SrLaPt2As2 in P-3m1 by PET-OMat-S (machine-learned potential) => volume 24 Å^3/atom
PtAsTe in Pmn2_1 by MACE-MPA-0 (machine-learned potential) => volume 23 Å^3/atom
FeGa2Te4 in P-42m, [001] axis strained uniaxially by -1.2% by PET-OMat-S (machine-learned potential) (remark: not the ground state) => volume 31 Å^3/atom
tetragonal strontium hafnate in I4/mcm, +1.5% biaxial strain parallel to (110) by PBEsol => volume 14 Å^3/atom
nickel oxide in R-3m by SCAN+rVV10 => volume 9 Å^3/atom [observed: NiO (Fm-3m): volume 9.08 Å³/atom (diffraction)]
barium thiosilicate in Ama2 by HSE06 => volume 29 Å^3/atom
Y3ZnNiCuAl3 in P-6 by MS0 (remark: doubtful: it relaxed to a cell whose proportions differ from the given one's by over 8%) => volume 19 Å^3/atom
VNICl3 in P-1 by rVV10 => volume 26 Å^3/atom
Rb2CdF4 in I4/mmm, -0.8% biaxial strain in the (001) plane by LDA => volume 18 Å^3/atom
ordered Fr3SeI0.5Br0.5 in P-6m2, -2% biaxial strain parallel to (0001) by r2SCAN => volume 58 Å^3/atom
titanium monoselenide in P6_3/mmc, [0001] axis strained uniaxially by -1% by PBEsol+D3(BJ) => volume 16 Å^3/atom [observed: unstrained TiSe (P63/mmc): volume 17.06 Å³/atom (diffraction)]
ilmenite NiTiO3 in R-3, -1.5% uniaxial strain along [0001] by SevenNet-l3i5 (machine-learned potential) (remark: not the ground state) => volume 10 Å^3/atom [observed: unstrained NiTiO3 (R-3): volume 10.08 Å³/atom (diffraction)]
ZnGa2SiAs3P in Cm by MACE-MPA-0 (machine-learned potential) => volume 22 Å^3/atom
LuTaS4 in C2/c by HSE06 => volume 21 Å^3/atom
Zr2MoCN in C2 by MACE-MPA-0 (machine-learned potential) => volume 14 Å^3/atom
Mg5ZnTe3Se3 in R3 by AM05 => volume 29 Å^3/atom
ScCu2Ga3 in P6/mmm by PET-OMat-S (machine-learned potential) => volume 16 Å^3/atom
ordered CdSn0.5Si0.5As0.5Sb1.5 in P1 by PET-OMat-S (machine-learned potential) => volume 32 Å^3/atom
ordered Mg0.5Cd0.5O in R-3m by r2SCAN => volume 11 Å^3/atom
half-Heusler TiIrAs by MS2 => volume 17 Å^3/atom
BaAuCu in P-6m2 by PET-OMat-S (machine-learned potential) => volume 27 Å^3/atom
TiPt4Al in Cmmm, +3% biaxial strain parallel to (001) by HSE06 => volume 15 Å^3/atom
Lu2CoNi3 in R-3m by r2SCAN => volume 15 Å^3/atom
LaYGaAl in F-43m by PET-OMAD-S (machine-learned potential) => volume 24 Å^3/atom